DFT results

DFT-PBEsol predicts that Zr2Pd2AlSb (I-42d) has a cell length a of 6.233 angstrom, a cell parameter along the c axis of 12.47 angstrom, a density of 7.462 g/cm³, a mean distance to the closest neighbouring atom of 2.662 angstrom and a minimum distance between any two atoms of 2.643 angstrom.
DFT-r2SCAN predicts that Ag substituting for Zn (site 3 of 3) in CdZn5Te6 (R3) (1 in 20) has a cell length a of 7.562 angstrom, a cell parameter along the c axis of 21.60 angstrom, a mean dopant–neighbour distance over the 4 closest atoms of 2.739 angstrom and a relative variation of the volume per atom of 0.354 %.
DFT-HSE06 predicts that a S-for-O substitution in cubic KTaO3 (2.38% S-doped) has a cell length a of 4.015 angstrom, a mean dopant–neighbour distance over the 2 closest atoms of 2.336 angstrom and a relative variation of the volume per atom of 2.133 %.
DFT-r2SCAN predicts that a Cu-for-Mg substitution (site 1 of 2) in β-MgMoO4 (1 of 4 replaced) has a cell length a of 10.29 angstrom, a unit-cell parameter b of 9.315 angstrom, a cell parameter along the c axis of 6.980 angstrom, a mean dopant–neighbour distance over the 6 closest atoms of 2.084 angstrom and a relative variation of the volume per atom of -0.705 %.
DFT-r2SCAN gives ZnSeO3 (Pnma) a cell length a of 5.929 angstrom, a unit-cell parameter b of 7.660 angstrom and a cell parameter along the c axis of 5.046 angstrom. In the lab, it shows a = 5.921, b = 7.665, c = 5.038 Å (295 K, powder XRD, on the paper's own axes).
DFT-r2SCAN gives a Ni-for-Ge substitution in Sc3GeTe2 (C2/c) (1 of 6 replaced) a cell length a of 7.145 angstrom, a unit-cell parameter b of 12.19 angstrom, a cell parameter along the c axis of 7.020 angstrom, a mean dopant–neighbour distance over the 6 closest atoms of 2.576 angstrom and a relative variation of the volume per atom of -0.261 %.
DFT-PBEsol predicts that a (10-10) slab of MgLaCu2 (thickness ≈ 8 Å) has a cell length a of 4.571 angstrom, a unit-cell parameter b of 8.822 angstrom, a mean distance to the closest neighbouring atom of 2.612 angstrom and a z_max − z_min of the atomic positions of 6.268 angstrom.
DFT-HSE06 gives a Pt-for-In substitution in In2Ge2O7 (Fd-3m) (1 of 8 replaced) a cell length a of 9.717 angstrom, a mean dopant–neighbour distance over the 2 closest atoms of 2.021 angstrom and a relative variation of the volume per atom of -0.058 %.
DFT-HSE06 predicts that Rb2Pt3S4 (Fmmm) has a cell length a of 6.429 angstrom, a unit-cell parameter b of 10.89 angstrom and a cell parameter along the c axis of 13.34 angstrom. In experiments on it, a = 6.39, b = 10.84, c = 13.3 Å (diffraction, on the paper's own axes).
DFT-r2SCAN predicts that a Re-for-W substitution in WRh3 (P63/mmc) (25% Re-doped) has a cell length a of 5.457 angstrom, a cell parameter along the c axis of 4.339 angstrom, a mean dopant–neighbour distance over the 12 closest atoms of 2.700 angstrom and a relative variation of the volume per atom of -0.361 %.
DFT-PBEsol predicts that a K-for-Ba substitution (10-fold site) in BaHBr2 (P2/m) (1 of 8 replaced) has a cell length a of 5.332 angstrom, a unit-cell parameter b of 5.376 angstrom, a cell parameter along the c axis of 7.736 angstrom, a mean dopant–neighbour distance over the 10 closest atoms of 3.385 angstrom and a relative variation of the volume per atom of 0.191 %.
DFT-r2SCAN gives a Zn-for-In substitution in Rh2PtIn (I4/mmm) (1 of 8 replaced) a cell length a of 4.012 angstrom, a cell parameter along the c axis of 7.606 angstrom, a mean dopant–neighbour distance over the 12 closest atoms of 2.731 angstrom and a relative variation of the volume per atom of -1.117 %.
DFT-r2SCAN gives a B-for-C substitution (site 2 of 3) in Ti3VAl2C2 (P-3m1) (8.33% B-doped) a cell length a of 3.016 angstrom, a cell parameter along the c axis of 27.14 angstrom, a mean dopant–neighbour distance over the 6 closest atoms of 2.119 angstrom and a relative variation of the volume per atom of 0.596 %.
DFT-r2SCAN gives P substituting for Sn (next to 2 Si and 2 Sn) in Sn3Ge8Si (Pmm2) (1 in 12) a cell length a of 4.124 angstrom, a unit-cell parameter b of 4.161 angstrom, a cell parameter along the c axis of 17.64 angstrom, a mean dopant–neighbour distance over the 4 closest atoms of 2.494 angstrom and a relative variation of the volume per atom of -1.052 %.
DFT-r2SCAN gives B substituting for Si in SnHfSi2O7 (C2) (25% B) a cell length a of 6.896 angstrom, a unit-cell parameter b of 8.892 angstrom, a cell parameter along the c axis of 4.219 angstrom, a mean dopant–neighbour distance over the 4 closest atoms of 1.495 angstrom and a relative variation of the volume per atom of -9.306 %.
DFT-r2SCAN predicts that Pb substituting for In in In2GaAlTe4 (I-42m) (1 in 8) has a cell length a of 8.620 angstrom, a cell parameter along the c axis of 6.700 angstrom and a relative variation of the volume per atom of -0.083 %.
DFT-r2SCAN predicts that InGa7P5As3 (Cm) has a cell length a of 25.92 angstrom, a unit-cell parameter b of 3.948 angstrom and a cell parameter along the c axis of 6.850 angstrom.
DFT-r2SCAN gives V3P (I-4) a cell length a of 9.307 angstrom and a cell parameter along the c axis of 4.703 angstrom.
DFT-r2SCAN gives HfMnIr2 (Fm-3m) a cell length a of 6.332 angstrom.
DFT-r2SCAN predicts that NbW4Mo (C2/m) has a cell length a of 9.549 angstrom, a unit-cell parameter b of 4.507 angstrom, a cell parameter along the c axis of 5.505 angstrom, a density of 15.85 g/cm³, a mean distance to the closest neighbouring atom of 2.747 angstrom and an angle β between the conventional lattice vectors a and c of 125.2 degrees.
DFT-r2SCAN gives Ta5Fe (P4/mmm) a cell length a of 3.206 angstrom, a cell parameter along the c axis of 9.843 angstrom, a density of 15.77 g/cm³, a mean distance to the closest neighbouring atom of 2.772 angstrom and a minimum distance between any two atoms of 2.714 angstrom.
DFT-r2SCAN gives a Zr-for-Ga substitution in MAX-phase V2GaC (1 of 8 replaced) a cell length a of 2.913 angstrom, a cell parameter along the c axis of 13.06 angstrom, a mean dopant–neighbour distance over the 12 closest atoms of 2.866 angstrom and a relative variation of the volume per atom of 1.901 %.
DFT-PBEsol predicts that YbHgSn (P63mc) has a cell length a of 4.801 angstrom, a cell parameter along the c axis of 7.462 angstrom, a density of 10.98 g/cm³, a mean distance to the closest neighbouring atom of 2.942 angstrom and a minimum distance between any two atoms of 2.859 angstrom.
DFT-r2SCAN gives BaFe2Si2 (I4/mmm) a cell length a of 4.070 angstrom, a cell parameter along the c axis of 11.53 angstrom, a density of 5.309 g/cm³, a mean distance to the closest neighbouring atom of 2.481 angstrom and a minimum distance between any two atoms of 2.228 angstrom.
DFT-r2SCAN gives Y2Si2O7 (P21/m) a cell length a of 5.038 angstrom, a unit-cell parameter b of 8.074 angstrom and a cell parameter along the c axis of 7.342 angstrom. Experimentally, it has a = 5.036, b = 8.065, c = 7.327 Å (single crystal, single-crystal X-ray diffraction, on the paper's own axes).
DFT-HSE06 predicts that Cd3Zn4S4Se3 (R3m) has a cell length a of 4.046 angstrom and a cell parameter along the c axis of 70.03 angstrom.
DFT-r2SCAN predicts that Pt2Ge (P31m) has a cell length a of 6.718 angstrom and a cell parameter along the c axis of 3.563 angstrom.
DFT-r2SCAN predicts that La5Ag4Cu (P4/mmm) has a cell length a of 3.779 angstrom, a cell parameter along the c axis of 18.93 angstrom, a density of 7.307 g/cm³, a mean distance to the closest neighbouring atom of 3.256 angstrom and an average distance from Cu to its 8 nearest neighbors of 3.175 angstrom.
DFT-r2SCAN predicts that Al4PAsSb2 (Amm2) has a cell length a of 4.153 angstrom, a unit-cell parameter b of 8.301 angstrom and a cell parameter along the c axis of 11.77 angstrom.
DFT-r2SCAN predicts that a Cd-for-In substitution (site 2 of 3) in ZnIn3AsSe4 (P1) (1 of 12 replaced) has a cell length a of 5.834 angstrom, a unit-cell parameter b of 7.156 angstrom, a cell parameter along the c axis of 7.195 angstrom, a mean dopant–neighbour distance over the 4 closest atoms of 2.646 angstrom and a relative variation of the volume per atom of -0.504 %.
DFT-r2SCAN gives V4Pd (Fmmm) a cell length a of 3.098 angstrom, a unit-cell parameter b of 4.277 angstrom, a cell parameter along the c axis of 20.47 angstrom, a density of 7.596 g/cm³, a mean distance to the closest neighbouring atom of 2.523 angstrom and a minimum distance between any two atoms of 2.494 angstrom.
DFT-r2SCAN predicts that IrCu7 (Fm-3m) has a cell length a of 7.249 angstrom.